With HSE06+D3, we obtain for half-Heusler ZrNiSn (F-43m) a volume of 18.1 Å³/atom. In the lab, it shows a volume of 18.91 Å³/atom (diffraction).

With revPBE, we obtain for AlVTe2O8 (P2_1/c) (remark: it relaxed far from the starting structure) a volume of 16.7 Å³/atom. In the lab, it shows a volume of 13.05 Å³/atom (298 K, diffraction).

With MS2, we obtain for TiAl3-type TaPd3 a volume of 14.9 Å³/atom. Experimentally, it has a volume of 15.01 Å³/atom (diffraction).

With r2SCAN-L, we obtain for weissbergite (thallium antimony disulfide) (P-1) a volume of 28.3 Å³/atom. Measurements on TlSbS2 (P-1) find a volume of 26.66 Å³/atom (diffraction).

Calculations on CaTe2O5 (P2_1/c) with r2SCAN meta-GGA yield a volume of 17.1 Å³/atom. In experiments on it, the volume is 16.87 Å³/atom (293 K, diffraction).

With revTPSS, we obtain for ScNi2 (Fd-3m) a volume of 13.2 Å³/atom. When ScNi2 (Fd-3m) is measured, the volume is 13.72 Å³/atom (diffraction).

Calculations on disodium trititanate (P2_1/m) with r2SCAN+rVV10 yield a volume of 11.9 Å³/atom. Experiment gives it a volume of 12.16 Å³/atom (diffraction).

Calculations on brucite Mg(OH)2 (P-3m1) with HSE06 hybrid DFT yield a volume of 8.3 Å³/atom. In experiments on Mg(OH)2 (P-3m1), the volume is 8.15 Å³/atom (diffraction).

Calculations on thorium oxide telluride (P4/nmm) with DFT (PBEsol) yield a volume of 21.0 Å³/atom. Experimentally, ThOTe (P4/nmm) has a volume of 21.47 Å³/atom (diffraction).

Calculations on gold monoselenide (C2/m) with r2SCAN meta-GGA yield a volume of 25.1 Å³/atom. As measured, it has a volume of 23.02 Å³/atom (diffraction).

With rev-vdW-DF2, we obtain for Ba2BiInS5 (Cmc2_1) a volume of 27.1 Å³/atom. When Ba2BiInS5 (Cmc21) is measured, the volume is 27.36 Å³/atom (293 K, diffraction).

With r2SCAN+D4, we obtain for GdPd3 (Pm-3m) a volume of 17.3 Å³/atom. Measurements on it find a volume of 16.98 Å³/atom (diffraction).

Calculations on monazite-type lanthanum orthovanadate with r2SCAN meta-GGA yield a volume of 13.9 Å³/atom. In the lab, it shows a volume of 13.91 Å³/atom (diffraction).

Calculations on K3B6O10Br (R3m) with DFT (PBEsol) yield a volume of 13.1 Å³/atom. Experiment gives K3B6O10Br (R3m) a volume of 13.12 Å³/atom (296 K, diffraction).

Calculations on rock-salt RbH (Fm-3m) with PBE+D3 yield a volume of 26.2 Å³/atom. In the lab, RbH (Fm-3m) shows a volume of 27.35 Å³/atom (298 K, diffraction).

Calculations on Nowotny–Juza lithium zinc nitride with revPBE+D3 yield a volume of 9.3 Å³/atom. In the lab, LiZnN (F-43m) shows a volume of 9.67 Å³/atom (diffraction).

Calculations on cubic perovskite caesium calcium chloride (Pm-3m) with revTPSS yield a volume of 32.1 Å³/atom.

With r2SCAN0, we obtain for Pb3BiV3O12 (Cc) a volume of 16.4 Å³/atom.

With r2SCAN0, we obtain for tolbachite (CuCl2) (C2/m) a volume of 22.9 Å³/atom. In experiments on it, the volume is 21.92 Å³/atom (diffraction).

Calculations on HgSb4S8 (C2/c) with optB88-vdW yield a volume of 24.6 Å³/atom. Experiment gives HgSb4S8 (C2/c) a volume of 24.06 Å³/atom (diffraction).

Calculations on Cs2Hg3S4 (Ibam) with HSE06 hybrid DFT yield a volume of 30.6 Å³/atom. Experiment gives it a volume of 29.19 Å³/atom (293 K, diffraction).

Calculations on Ta2AlC MAX phase (P63/mmc) with BEEF-vdW yield a volume of 14.4 Å³/atom.

With r2SCAN+D3, we obtain for BaTm2CuO5 (Pnma) a volume of 13.0 Å³/atom. In the lab, BaTm2CuO5 (Pnma) shows a volume of 13.28 Å³/atom (diffraction).

Calculations on Na6Si3OS8 (P2_1/c) with r2SCANh yield a volume of 21.8 Å³/atom.

With revTPSS, we obtain for BaAl4Se7 (Pc) a volume of 26.5 Å³/atom. In the lab, it shows a volume of 25.32 Å³/atom (93 K, diffraction).

With r2SCANh, we obtain for Heusler Ru2HfSn (Fm-3m) a volume of 16.3 Å³/atom.

Calculations on strontium metatantalate (Pnma) with DFT (PBE) yield a volume of 13.5 Å³/atom. Experimentally, it has a volume of 13.12 Å³/atom (diffraction).

With PET-OMATPES (a learned potential that was trained on r2SCAN), at its own relaxed structure and not DFT's, we obtain for Mn3B4 (Immm) a volume of 8.1 Å³/atom. Experimentally, Mn3B4 (Immm) has a volume of 8.24 Å³/atom (diffraction).

Calculations on Sm2Mn3Sb4S12 (C2/m) with revPBE+D3 (remark: D3 may have made this false) yield a volume of 20.3 Å³/atom. In experiments on it, the volume is 22.05 Å³/atom (293 K, diffraction).

Calculations on yttrium tetraboride (P4/mbm) with PBE+D3 yield a volume of 9.9 Å³/atom. As measured, it has a volume of 10.16 Å³/atom (diffraction).

Calculations on EuF2 (Fm-3m) with DFT (PBE) yield a volume of 16.9 Å³/atom. Experiment gives it a volume of 16.23 Å³/atom (diffraction).

With r2SCAN meta-GGA, we obtain for potassium triborate (P2_1/c) a volume of 12.1 Å³/atom.